Calculated properties

Crystal; Space group; System; Method; Atomic volume [Å³ per atom]; experiment
Cd₂SiMoO₇; No. 8; -2% uniaxial strain along [010]; MACE-MPA-0 (machine-learned potential); 14.3; -
A15 GaNb₃; -; -; r²SCAN; 17.2; volume = 17.21 Å³/atom (diffraction)
Ca2ZrSnO6; P4/mmm; at 10 GPa; PBE; 12.9; -
Mn₂LiS₄; No. 227; -0.75% uniaxial strain along [110]; PBE; 17.0; -